We ran rSCAN on the (010) InGaS$_3$ surface [Cc, No. 9] (10.0 Å thick film) and found that its E$_{vac}$ − E$_{VBM}$ is 5.83 eV. We ran PBE on Ge$_2$Si$_3$ [C2/m, No. 12] and found that its theoretical bandgap is 0.45 eV. When CdHgSeTe [P3m1, No. 156] is calculated with PBEsol (remark: without LO-TO splitting), the highest optical phonon frequency at Γ is 175 cm^-1. We ran PBEsol on the (11-20) surface of Ga2Al3AsSb4 [R3m] (6.4 Å film) and found that its theoretical bandgap is 0.00 eV. We ran HSE06@PBE on a (110) slab of gallium(III) antimonide (GaSb) (ca. 13 Å thick) and found that its E$_{vac}$ − E$_{VBM}$ is 4.75 eV. We ran PBE on TiIrO$_4$ [Cmmm, No. 65] and found that its density of electronic states g(E) within roughly 0.2 eV on either side of the Fermi level is 0.376 states/eV per atom. We ran PBEsol on a neutral vacant Hf site in Hf$_2$CN [R$\bar{3}$m, No. 166] (28-site supercell, all Δμ = 0 relative to the elemental phases) and found that its formation energy is 5.57 eV. We ran TPSS on ScInO$_3$ [R32, No. 155] and found that its atomic volume is 12.5 Å³/atom. When the (100) Ge$_4$S$_3$Se$_5$ surface [C2, No. 5] (10.2 Å thick film) is calculated with LDA, the theoretical bandgap is 1.20 eV. We ran MACE-MPA-0 (machine-learned potential) on Ta substituting for Ti (site 2 of 3) in TiSiC2 [P3m1] (1 in 9) and found that its ΔE$_{sub}$ is 0.20 eV. When a (010)-oriented surface of indium(III) antimonide (InSb) [Pmmn, No. 59] (12.2 Å thick film) is calculated with PBE, the E$_{surf}$ is 0.24 J/m2. We ran r2SCAN+rVV10 on the (11$\bar{2}$0) WMoN$_2$ surface [P$\bar{6}$m2, No. 187] (4.3 Å thick film) and found that its vacuum work function is 4.36 eV. We ran PBE on Li2TaNbO6 [R-3] and found that its atomic volume is 10.9 Å³/atom. When Si on the As site (next to 1 B) in AlBAs$_2$ [R3m, No. 160] (1 in every 14 substituted) is calculated with PBE (remark: doubtful: it includes the strain energy of another functional's geometry), the ΔE$_{sub}$ is 1.28 eV. When body-centered cubic elemental rubidium is calculated with r2SCAN, the a is 5.746 Å. In the lab, Rb (Im-3m) shows a = 5.585 Å (bcc, 0 K). When RuIrPtNiAl$_4$ [Pmmm, No. 47] is calculated with PBEsol, the mass per unit volume is 10.40 g/cm3, the mean NN distance is 2.534 Å, the a is 3.022 Å, the unit-cell parameter b is 5.812 Å, the c lattice constant is 5.956 Å and the Pt–neighbour distance averaged over the 14 closest atoms is 2.785 Å. When a neutral Co antisite on the Al site in CoNiCuAl [I$\bar{4}$m2, No. 119] (32-atom supercell) is calculated with PBEsol, the average outward displacement of the defect's nearest neighbors is -0.032 Å and the max. displacement of host atoms is 0.062 Å. We ran LDA on InGa3Se4 [Pm] (remark: doubtful: it includes the strain energy of another functional's geometry) and found that its E$_{mix}$ (ref. InSe and GaSe, both R3m) is 12.20 meV per atom. When a 2D form of Bi$_2$Sb$_2$Se$_3$Te$_3$ [Pm, No. 6] (1L) is calculated with PBE+D3(BJ) (remark: doubtful), the E$_{vac}$ − E$_{VBM}$ is 5.13 eV. When a neutral Ga antisite on the As site (site 4 of 4) in In$_3$Ga$_3$As$_4$Sb$_2$ [P1, No. 1] (24-atom supercell) is calculated with PBEsol, the average outward displacement of the defect's nearest neighbors is -0.003 Å and the max. displacement of host atoms is 0.063 Å. We ran PBEsol on TiSiCSn [P3m1, No. 156] and found that its density of electronic states g(E) within roughly 0.4 eV on either side of the Fermi level is 0.824 states/eV per atom, its spin polarisation near the Fermi level is 19.13 % and its highest spin moment of any atom is 1.107 Bohr magnetons. When Ir$_2$PtCu$_2$Al$_3$ [Cmm2, No. 35] is calculated with PBE, the a is 5.540 Å, the unit-cell parameter b is 7.267 Å and the c lattice constant is 5.527 Å. We ran rev-vdW-DF2 on a 2D form of graphite (carbon) [P6$_3$/mmc, No. 194] (4L) (remark: doubtful) and found that its vacuum work function is 4.49 eV. When C (single-layer graphene, P63/mmc) is measured, the work function is 4.57 eV (monolayer). When a (110)-oriented surface of indium(III) arsenide (InAs) (6.6 Å thick film) is calculated with LDA, the theoretical direct band gap is 0.768 eV. Experimentally, bulk InAs (F-43m) has a band gap of 0.36 eV.